When Fe2CoNi (I4/mmm) is calculated with SevenNet-l3i5 (machine-learned potential), the average volume per atom is 10.9 Å³ per atom. When SiTe2 (I-42d) is calculated with DFT-PBE, the average volume per atom is 35.2 Å³ per atom. When rutile HfO2 (P42/mnm) is calculated with SevenNet-0 (machine-learned potential), the average volume per atom is 12.7 Å³ per atom. As measured, HfO2 (P21/c) has a volume of 11.53 Å³/atom (diffraction). We ran RPBE on PbSbO₂Br (No. 107) and found that its average volume per atom is 22.2 Å³ per atom. We ran DFT-PBEsol on yttrium lutetium oxide (YLuO₃) (No. 12) and found that its average volume per atom is 12.9 Å³ per atom. When iron antimonide (FeSb₂) (No. 58) is calculated with PET-OMAD-S (machine-learned potential), the average volume per atom is 19.3 Å³ per atom. Experiment gives it a volume of 20.32 Å³/atom (diffraction). When bismuth silicide (Bi₇Si) (No. 221) is calculated with DFT-PBEsol, the average volume per atom is 31.6 Å³ per atom. We ran DFT-PBE on intermetallic RuNi (No. 166) and found that its average volume per atom is 12.5 Å³ per atom. When ordered Sc₀.₅Al₀.₅N (No. 12) is calculated with DFT-PBEsol, the average volume per atom is 9.9 Å³ per atom. We ran DFT-PBE on nickel tin lead sulfide (Ni₃SnPbS₂) (No. 166) and found that its average volume per atom is 17.6 Å³ per atom. When tantalum niobium germanide (Ta₂NbGe₆) (No. 21) is calculated with DFT-PBE, the average volume per atom is 16.4 Å³ per atom. We ran MACE-MPA-0+D3(BJ) (machine-learned potential) on HfTiO4 (I-4m2) and found that its average volume per atom is 12.8 Å³ per atom. We ran DFT (LDA) on ordered GaTe₀.₇₅S₀.₂₅ (No. 8) and found that its average volume per atom is 26.6 Å³ per atom. We ran GFN1-xTB (tight binding) on ordered AlP₀.₂₅As₀.₇₅ (No. 121) and found that its average volume per atom is 21.5 Å³ per atom. When 2H-GaP is calculated with DFT-PBE, the average volume per atom is 20.8 Å³ per atom. In experiments on GaP (F-43m), the volume is 20.24 Å³/atom (diffraction). When ordered Ga₀.₇₅Al₀.₂₅As (No. 8) is calculated with PET-MAD-S 1.6 (machine-learned potential), the average volume per atom is 22.8 Å³ per atom.